First-principles data

formula; space group; method; mean atomic volume [Å³/atom]; observed
Sr-Cd compound SrCd; Pm3̄m; LDA; 30; volume 32.07 Å³/atom (diffraction)
tungsten molybdenum silicide (WMoSi); F4̄3m; PBEsol; 17; -